Calculated properties

Crystal, Symmetry, System, Functional, Remark, Result, experimental value
N3NbTa2, P-6, (10-10) plane strained biaxially by -1%, r2SCAN+rVV10, doubtful, DOS near EF (about ±0.2 eV) 0.090 states/eV per atom, -
Sr2Cu3O5, Immm, -1% biaxial strain in the (100) plane, PET-OMAD-S (machine-learned potential), -, volume 12 Å^3/atom, -
As2BIn2N, P3m1, -, DFT-PBEsol, -, E_form 0.0 eV/atom, -
Sr2ScTaO6, C2/c, +1.5% biaxial strain in the (001) plane, MACE-MPA-0 (machine-learned potential), -, lowest optical-branch frequency at the BZ center (negative for an imaginary mode) -59.49 1/cm, -
zincblende BP, F-43m, -, DFT-HSE06, -, calculated bandgap 2.0 eV, "band gap 2.0 eV (adamantine, 300 K)"
C4SSeTe2Tl8, R3m, "ε_biax = +2% in the (11-20) plane, all other strains zero", DFT-r2SCAN, -, ⟨σ∥⟩ (tension positive) 1.756 GPa, -
pyrochlore Mn2O7Y2, -, "-2.25% strain along the [001] axis, no transverse cell relaxation", DFT-PBEsol, -, average nearest-neighbour interatomic distance 1.953 Å; distance from oxygen to the closest atom in its first coordination shell 1.888 Å; longest O bond length in the first coordination shell 2.118 Å, -
BiSb, Fm-3m, -, PBE+D3(BJ), -, compression modulus 57 GPa, -
Co5Rh, Pmm2, fixed Ru5Rh cell, DFT-PBE, -, net spin moment 1.6 μB per atom, -
Al3As2Ga2Sb3, R3m, -, PET-OMat-S (machine-learned potential), -, lowest optical-branch frequency at the BZ center (negative for an imaginary mode) 36.61 1/cm, -
calcite-type AlBO3, -, -, DFT-PBE, -, calculated bandgap 5.9 eV, -
ZrGeSi2Se8, I-4, -, MACE-MPA-0 (machine-learned potential), -, elastic stiffness constant C11 60.28 GPa; elastic stiffness constant C12 62.56 GPa; elastic stiffness constant C13 38.36 GPa; elastic stiffness constant C33 44.91 GPa; elastic stiffness constant C44 -13.66 GPa, -
B2LuRu3, P6/mmm, -, DFT-r2SCAN, -, calculated bandgap 0.0 eV, "band gap 0 eV (a metal, no gap)"
MnFeF4, Cmmm, -, PET-OMat-S (machine-learned potential), -, VRH shear modulus G 29.72 GPa; VRH Young's modulus 79.99 GPa, -
AgMo, Cmmm, "+2.4% strain along the [100] axis, no transverse cell relaxation", DFT-PBE, -, DOS near EF (about ±0.2 eV) 0.719 states/eV per atom; average Fermi velocity 5.507 10⁵ m/s; energy relative to the unstrained structure 6.343 meV/atom; longitudinal stress in uniaxial tension (+) or compression (−) 4.701 GPa, -
BaZr3, Fm-3m, -, PBE+SOC, doubtful, DOS near EF (about ±0.2 eV) 1.656 states/eV per atom; average Fermi velocity 1.981 10⁵ m/s, -
GeSi7, R3m, (0001) plane strained biaxially by +2%, CHGNet 0.3.0 (machine-learned potential), -, energy relative to the unstrained structure 4.787 meV/atom; ⟨σ∥⟩ (tension positive) 1.543 GPa, -
Pb2SSe, -, "ultrathin sheet, strained +1.5% along both in-plane axes", DFT-PBEsol, -, average nearest-neighbour interatomic distance 2.717 Å; thickness excluding van der Waals radii 2.768 Å; distance from lead to the closest atom in its first coordination shell 2.661 Å; longest Pb bond length in the first coordination shell 3.199 Å, -
S6SnSr2Zr, P-3m1, -, DFT-PBEsol, -, electron band mass 0.36 mₑ, -
rocksalt PbTe, -, at p = 2 GPa, DFT-r2SCAN, -, volume 33 Å^3/atom, "PbTe (Fm-3m) at ambient pressure: volume 33.61 Å³/atom (298 K, diffraction)"
anatase O2Ti, I41/amd, -, mBJ, -, electron band mass 0.86 mₑ, "electron mass 1 m_e (anatase, smallest effective mass, slightly oxygen-deficient)"
LiInO2, I41/amd, +1.2% biaxial strain in the (100) plane, PET-OMat-S (machine-learned potential), -, energy relative to the unstrained structure 1.284 meV/atom; ⟨σ∥⟩ (tension positive) 1.453 GPa, -
MoVS2Se2, P3m1, +1.2% biaxial strain in the (0001) plane, PBE+D3(BJ), -, net spin moment 0.1 μB per atom, -
GeO8Si3, C2/m, (100) plane strained biaxially by +2%, DFT-r2SCAN, without LO-TO splitting, maximum zone-center phonon frequency (no LO-TO splitting) 905 1/cm, -
C2N5Nb6W, P3m1, -, revTPSS, doubtful: it includes the strain energy of another functional's geometry, E_form -0.9 eV/atom, -
Ba2O6TiZr, P4/mmm, -, DFT-PBEsol, -, volume 14 Å^3/atom, -
Pd2GeSi, P21, +1.6% biaxial strain in the (001) plane, DFT-PBEsol, -, longest Ge bond length in the first coordination shell 3.336 Å; out-of-plane strain normal to (001) -3.203 %, -
Al4CoNi3, R3, -, MACE-MPA-0 (machine-learned potential), -, volume 12 Å^3/atom, -
Cu2InGaO4, P-3m1, -, DFT-PBE, -, lattice parameter along the a axis 3.190 Å; lattice parameter c 11.68 Å; mass per unit volume 6.064 g/cm3; average nearest-neighbour interatomic distance 1.927 Å; distance from oxygen to the closest atom in its first coordination shell 1.861 Å; longest O bond length in the first coordination shell 2.078 Å, -
NiRu2, P-3m1, -, DFT-PBEsol, -, lowest optical-branch frequency at the BZ center (negative for an imaginary mode) 110.0 1/cm, -
GaNO4, P3121, -, MACE-MPA-0 (machine-learned potential), -, compression modulus 71 GPa, -
O6PbSnTi2, P4/mmm, -, DFT-PBE, -, hole effective mass (harmonic mean over directions) 0.368 mₑ, -